At the r²SCAN+rVV10 level, CoC4N2H4Br2 (space group Cmmm) (remark: doubtful) shows a unit-cell parameter c of 3.658 angstrom.
At the r²SCAN level, Al6CoGe2 (space group P-6) (uniaxial strain ε = -1.5% along [11-20]) shows a unit-cell parameter c of 3.785 angstrom, a crystallographic density D_x of 4.169 g cm⁻³, a mean NN distance of 2.441 angstrom, a shortest Co–neighbor distance in the first coordination shell of 2.341 angstrom, a longest Co bond length in the first coordination shell of 2.495 angstrom and an average lateral strain of 0.484 %.
According to GGA-PBEsol, Fe3Sn (space group P63/mmc) (ε_biax = +1% in the (10-10) plane) has a unit-cell parameter c of 4.296 angstrom, a crystallographic density D_x of 8.919 g cm⁻³, a mean NN distance of 2.493 angstrom, a shortest Fe–neighbor distance in the first coordination shell of 2.435 angstrom, a longest Fe bond length in the first coordination shell of 2.954 angstrom and an out-of-plane strain ε_⊥ for the (10-10) orientation of -0.943 %. Experimentally, unstrained Fe3Sn (P63/mmc) has a = 5.462, c = 4.349 Å (powder XRD).
At the r²SCAN level, CrRhPtPd (space group P4mm) (-3% biaxial strain in the (100) plane) shows a unit-cell parameter c of 7.503 angstrom, a crystallographic density D_x of 13.82 g cm⁻³, a mean NN distance of 2.603 angstrom, a shortest Pd–neighbor distance in the first coordination shell of 2.632 angstrom, a longest Pd bond length in the first coordination shell of 2.785 angstrom and an out-of-plane strain ε_⊥ for the (100) orientation of 2.286 %.
At the GGA-PBEsol level, mercury selenide (space group P63/mmc) (remark: doubtful) shows a unit-cell parameter c of 6.238 angstrom.
According to r²SCAN, Mn2B (space group I4/mcm) (-3% uniaxial strain along [100]) has a unit-cell parameter c of 4.109 angstrom, a crystallographic density D_x of 7.904 g cm⁻³, a mean NN distance of 2.097 angstrom, a shortest B–neighbor distance in the first coordination shell of 2.054 angstrom, a longest B bond length in the first coordination shell of 2.146 angstrom and an average lateral strain of 0.913 %. In experiments on unstrained Mn2B (CuAl2 type, I4/mcm), a = 5.148, c = 4.208 Å (X-ray diffraction) and the density is 7.19 g/cm³ (X-ray density, X-ray diffraction).
At the r²SCAN level, zirconium germanate (space group Cm) (remark: doubtful: two programs disagree under PBEsol) shows a unit-cell parameter c of 6.945 angstrom.
According to r²SCAN, BaMgIn3 (space group I-4m2) (+1.5% uniaxial strain along [100]) has a unit-cell parameter c of 12.55 angstrom, a crystallographic density D_x of 5.657 g cm⁻³, a mean NN distance of 3.076 angstrom, a shortest In–neighbor distance in the first coordination shell of 2.870 angstrom and a longest In bond length in the first coordination shell of 2.983 angstrom.